Benchmark for C22H18 (P-1)

Volume. Experiment gives 8.83 Å³/atom (293 K, diffraction). Calculations give 8.16 Å³/atom with r2SCAN+rVV10.